compound & space group & case & observed & method & computed band gap [eV] \\
\hline
RbCuCl$_{2}$ & #12 & - & - & r2SCAN & 3.41 \\
V$_{2}$MoRe & #216 & - & - & r2SCAN & 0.00 \\
B2 ruthenium monoaluminide & - & -1.2% strain applied along the [001] axis & unstrained RuAl (Pm-3m): band gap = 0 eV (metallic, no gap) & r2SCAN+SOC & 0.00 \\
Al$_{2}$BiAsTe$_{4}$ & #10 & - & - & MS2 & 0.00 \\